Calculated properties

Calculations on MgPbF6 (R-3) with SevenNet-0 (machine-learned potential) yield an average volume per atom of 16 A^3/atom. In experiments on it, the volume is 13.88 Å³/atom (diffraction).
Calculations on antiperovskite SnBa₃O (Pm3̄m) with SCAN yield an average volume per atom of 33 A^3/atom. In experiments on it, the volume is 32.34 Å³/atom (diffraction).
With HSE06 hybrid DFT, we obtain for HfSiO4 (I41/amd) an average volume per atom of 11 A^3/atom. Experiment gives HfSiO4 (I41/amd) a volume of 10.73 Å³/atom (diffraction).
With optB88-vdW, we obtain for Pb3SnS3Se (R3m) an average volume per atom of 27 A^3/atom.
Calculations on Zr2HfNbSe8 (C2/m) (-1% biaxial strain in the (100) plane) with optPBE-vdW yield an average volume per atom of 25 A^3/atom.
Calculations on MgZrRhCu intermetallic (F4̄3m) with rSCAN yield an average volume per atom of 16 A^3/atom.
With r2SCAN meta-GGA, we obtain for the tantalum titanium molybdenum silicide Ta₂TiMoSi₄ (Pmm2) an average volume per atom of 15 A^3/atom.
Calculations on hcp Ag with HSE06 hybrid DFT yield an average volume per atom of 18 A^3/atom. In the lab, it shows a volume of 17.81 Å³/atom (diffraction).
Calculations on the sodium tantalum sulfide Na₃TaS₄ (P4̄3m) with DFT-LDA yield an average volume per atom of 38 A^3/atom.
Calculations on Ge₃C (P6̄m2) with DFT (PBEsol) yield an average volume per atom of 17 A^3/atom.
With DFT-LDA, we obtain for TiTaAl₂ intermetallic (Cmmm) an average volume per atom of 16 A^3/atom.
Calculations on Mo₃Pt intermetallic (P2/m) with HSEsol yield an average volume per atom of 15 A^3/atom. In experiments on Mo3Pt (Pm-3n), the volume is 15.50 Å³/atom (diffraction).